1. CFTS in Fmm2, orthorhombic, antimony atom occupying a tin lattice site, on 1 of 4 sublattice sites: r²SCAN theoretical energy gap between occupied and unoccupied states 0.000 eV
2. InSbTe3 in R3m, sheet, 1 layer: optB88-vdW (remark: doubtful) IP 4.98 eV
3. tetra-auricupride (AuCu), (110)-oriented surface, thickness t = 6.0 Å: MACE-MPA-0 (machine-learned potential) surface energy 1.00 J/m^2
4. HfSeTe in P3m1, trigonal, isolated sheet, 3-layer stack: optB86b-vdW E_vac − E_F 4.98 eV
5. ilmenite-type magnesium titanate, (0001)-oriented surface, thickness t = 4.6 Å: r²SCAN+rVV10 surface energy 1.42 J/m^2
6. rock-salt MgSe in Fm-3m, (001) surface, 13.6 Å film: HSE06@PBE theoretical band gap 2.71 eV [expt.: bulk MgSe (zinc blende, F-43m): band gap 4.05 eV (300 K)]
7. HfSSe in P3m1, trigonal, isolated sheet, 1 monolayer: PET-OMAD-S+D3(BJ) (machine-learned potential) cleavage energy 0.67 J/m^2
8. cubic barium fluoride in Fm3̄m, cubic: PBE theoretical band gap 6.65 eV [expt.: band gap 10.6 eV (probably a direct gap, at 298 K, by two-photon absorption)]